Task: estimate the r²SCAN+D3(BJ) result for C52H62Si2 in P-1 (remark: doubtful: two programs disagree under rVV10).
Answer: cell length a 7.591 angstrom
Experiment gives it a = 7.7, b = 8.246, c = 17.916 Å (single crystal, 123 K, single-crystal X-ray diffraction, on the paper's own axes).

Q: What does r²SCAN+rVV10 give for 2H-tungsten telluride?
A: The cell length a is 3.545 angstrom, the length of lattice vector c is 14.24 angstrom, the calculated density is 9.405 g/cm^3, the average nearest-neighbor distance is 2.726 angstrom, the smallest first-neighbour distance of tellurium is 2.726 angstrom and the longest Te bond length in the first coordination shell is 2.726 angstrom.
As measured, WTe2 (orthorhombic, Pmn21) has a density of 9.51 g/cm³.

Q: What does DFT-HSE06 give for Nb2O5 in C2/m?
A: The cell length a is 8.447 angstrom, the b-axis lattice constant is 6.668 angstrom, the length of lattice vector c is 5.717 angstrom, the calculated density is 3.573 g/cm^3, the average nearest-neighbor distance is 1.843 angstrom and the conventional-cell β is 129.9 degrees.
Measurements on Nb2O5 (phase not stated) find a density of 4.47 g/cm³.

Task: estimate the DFT-HSE06 result for InAl3As2P2 in P3m1 (uniaxial strain ∥ [11-20]: -1.5%).
Answer: cell length a 4.008 angstrom, length of lattice vector c 13.21 angstrom, calculated density 3.722 g/cm^3, average nearest-neighbor distance 2.414 angstrom, smallest first-neighbour distance of phosphorus 2.365 angstrom and longest P bond length in the first coordination shell 2.499 angstrom

Task: estimate the HSE06+D3 result for tetragonal CHN in I4mm (at 0.5 GPa).
Answer: cell length a 4.284 angstrom, length of lattice vector c 4.234 angstrom, calculated density 1.155 g/cm^3, average nearest-neighbor distance 1.105 angstrom, smallest first-neighbour distance of carbon 1.083 angstrom and longest C bond length in the first coordination shell 1.149 angstrom
In experiments on CHN (phase I (tetragonal, high-temperature), I4mm) at ambient pressure, a = 4.63, c = 4.34 Å (diffraction).

Task: estimate the DFT-HSE06 result for GeZrO3 in R3m (remark: doubtful: two programs disagree under PBEsol).
Answer: cell length a 5.808 angstrom, length of lattice vector c 7.347 angstrom and average nearest-neighbor distance at the 6-coordinate Zr site 2.121 angstrom

Task: estimate the rVV10 result for Sn6H16O4P2 in P-1.
Answer: cell length a 5.218 angstrom, b-axis lattice constant 7.454 angstrom, length of lattice vector c 11.50 angstrom, calculated density 3.368 g/cm^3 and average nearest-neighbor distance 1.581 angstrom

Task: estimate the DFT-r2SCAN result for CsTlTaCl6 in P3m1 ((0001) biaxial strain, ε = -1.5%).
Answer: cell length a 7.003 angstrom, length of lattice vector c 6.048 angstrom, calculated density 4.725 g/cm^3, average nearest-neighbor distance 2.623 angstrom, smallest first-neighbour distance of thallium 3.267 angstrom and longest Tl bond length in the first coordination shell 3.508 angstrom